1. orthorhombic PdCo₂PtGe₂ (Amm2, orthorhombic), at 1.5 GPa: r²SCAN net magnetization 0.00 μB/atom
2. ZrTl6 (Fm-3m), on the lattice of ZrIn6: HSE06 K0 83 GPa
3. orthorhombic MgGeO₃ (Pbca, orthorhombic), -2.25% biaxial strain in the (001) plane, other dimensions held: PBEsol calculated minimum direct band gap 3.193 eV; vs measured: unstrained MgGeO3 (Pbca): optical gap 5.68 eV (polycrystal, 295 K, diffuse reflectance)
4. monoclinic Bi₆S₂Te₇ (C2/m, monoclinic): MACE-MPA-0+D3(BJ) (machine-learned potential) volume 32.2 Å³ per atom
5. 1T-TaSe2 (P-3m1): vdW-DF-C09 volume 21.6 Å³ per atom; vs measured: TaSe2 (P63/mmc): volume 21.67 Å³/atom (diffraction)
6. cubic Pt₇Co (Fm3̄m, cubic): WC (remark: doubtful) net magnetization 0.45 μB/atom
7. cubic InTe (Fm3̄m, cubic), +2% uniaxial strain along [110]: HSE03 calculated band gap 0.00 eV; vs measured: unstrained InTe (tetragonal TlSe-type, I4/mcm): band gap 0.4 eV (77 K, scanning tunnelling spectroscopy)
8. tetragonal TiCo₄Ge₃ (I4/mmm, tetragonal): r²SCAN (remark: doubtful) modulus of rigidity (Hill average) 52.28 GPa, Young's modulus E in the Hill approximation 143.2 GPa, C11 276.5 GPa, C12 136.2 GPa, C13 136.9 GPa, C33 278.9 GPa